LDA gives tetragonal Ge₂PbSi (P-4m2, No. 115) an elastic stiffness coefficient c44 of 47.10 GPa.
PBEsol gives monoclinic ordered In₀.₂₅Ga₀.₂₅Al₀.₅Sb (Cm, No. 8) a m_e* of 0.05 m_e.
PBE predicts that Sc6AlN7 (R-3m) (remark: doubtful: the gap is so narrow that the bands may be crossed or inverted) has a calculated bandgap energy of 0.1 eV.
PBE gives AgHfS2 (R3m) a density of electronic states g(E) within roughly 0.2 eV on either side of the Fermi level of 0.409 states/eV per atom and an average v_F of 4.886 10⁵ m/s.
SevenNet-0 (machine-learned potential) predicts that GaSb (biaxial ε_∥ = +3%, (001) plane) (remark: without LO-TO splitting) has a highest optical phonon frequency at Γ of 176 cm⁻¹. As measured, unstrained GaSb (zinc blende, F-43m) has a highest zone-centre phonon of 225.6 cm⁻¹ (Raman scattering).
HSE06 predicts that an isolated sheet of GeHgTe₂ has a calculated minimum direct band gap of 0.335 eV.
PBE predicts that hcp Pt (P63/mmc) has a density of electronic states g(E) within roughly 0.2 eV on either side of the Fermi level of 1.992 states/eV per atom and an average v_F of 3.553 10⁵ m/s.
rev-vdW-DF2 predicts that tetragonal ordered Hf₀.₅Zr₀.₅S₂ (P-4m2, No. 115) has a calculated bandgap energy of 0.7 eV.
r2SCAN predicts that orthorhombic ordered Hf₀.₂₅Zr₀.₇₅O₂ (Pmmm, No. 47) has a calculated bandgap energy of 3.9 eV.
MS2 predicts that monoclinic O₄SiTi (P2/c, No. 13) (at a pressure of 8 GPa) has a calculated bandgap energy of 2.9 eV.
PBE gives tetragonal O₂Si (I4₁/amd, No. 141) (remark: doubtful) an E − E(Cm) of 229.9 meV per atom.
GW (G₀W₀@PBE) gives cubic ordered BaZr₀.₅Ti₀.₅O₃ (Fm-3m, No. 225) a calculated bandgap energy of 3.9 eV. Experiment gives BaZr0.5Ti0.5O3 (alloy, Pm-3m) a band gap of 3.3 eV (diffuse reflectance).
MACE-MPA-0+D3(BJ) (machine-learned potential) predicts that tetragonal ordered Sn₀.₅Ge₀.₅O₂ (P-42₁m, No. 113) (remark: without LO-TO splitting) has a highest optical phonon frequency at Γ of 772 cm⁻¹.
optB86b-vdW predicts that LiAuS2 (Pnnm) (remark: doubtful: it includes the strain energy of another functional's geometry) has a ΔH_f of -0.6 eV per atom.
PET-OMat-S (machine-learned potential) predicts that YScAlN3 (P3m1) (remark: without LO-TO splitting) has a highest optical phonon frequency at Γ of 650 cm⁻¹.
PBEsol predicts that cubic CoFe₂O₄ (Fd-3m, No. 227) (at a pressure of 10 GPa) has a lattice parameter a of 7.945 Å, a mass per unit volume of 6.215 g/cm^3, a mean nearest-neighbor separation of 1.874 Å, a shortest O nearest-neighbour distance of 1.860 Å, a largest O–ligand distance in the first coordination shell of 1.909 Å and a ΔV/V_0 of -3.738 %. Measurements on CoFe2O4 (spinel, Fd-3m) at ambient pressure find a = 8.39 Å and a density of 5.29 g/cm³ (X-ray density).